DFT results

Q: What does PBEsol+SOC give for Ni2Ag3 in R-3m (remark: doubtful)?
A: The maximum local spin moment is 0.249 μ_B.

Task: estimate the HSE06 result for orthorhombic Sr₂Fe₃O₅ in Cmmm, no. 65 (constrained to the Sr₂Cu₃O₅ lattice) (remark: doubtful: it relaxed to a cell whose proportions differ from the given one's by over 8%).
Answer: maximum local spin moment 3.504 μ_B

Task: estimate the r²SCAN+rVV10 result for Cd3Mn2SeTe4 in I-4m2 (on the lattice of Cd3Zn2SeTe4).
Answer: maximum local spin moment 4.481 μ_B

Task: estimate the r2SCAN result for rhombohedral PtNi₃O₆ in R3, no. 146.
Answer: maximum local spin moment 1.605 μ_B

Q: What does BEEF-vdW give for monoclinic CoFCl in P2₁/m, no. 11?
A: The maximum local spin moment is 2.625 μ_B.

Task: estimate the r2SCAN result for monoclinic K₃MgCoBiO₆ in C2, no. 5.
Answer: maximum local spin moment 2.671 μ_B

Task: estimate the r2SCAN result for CdRhF6 in R-3.
Answer: maximum local spin moment 0.645 μ_B

Task: estimate the r²SCAN+rVV10 result for wolframite-type NiMoO₄ (uniaxial strain ε = +2.4% along [100]) (remark: not the ground state).
Answer: maximum local spin moment 1.677 μ_B
In experiments on unstrained NiMoO4 (C2/m), the ordered moment is 1.45 μB (for Ni, 1.5 K, neutron powder diffraction).

Q: What does B3LYP give for hexagonal MoVTe₄ in P-6m2, no. 187 (uniaxial strain ε = -4.5% along [1-100])?
A: The maximum local spin moment is 1.318 μ_B.

Q: What does PBEsol+SOC give for Ba3CaFe2O9 in P-3m1?
A: The maximum local spin moment is 2.195 μ_B and the highest atom-resolved orbital moment mL in absolute value is 0.002 μ_B.

Task: estimate the r2SCAN result for MnSiO3 in R-3 (+0.8% biaxial strain in the (0001) plane).
Answer: maximum local spin moment 4.271 μ_B, strain energy 1.805 meV per atom and half-trace of the in-plane stress tensor (compression negative) 3.792 GPa

Q: What does PBEsol+D3(BJ) give for α-O (at 1.5 GPa)?
A: The maximum local spin moment is 0.809 μ_B.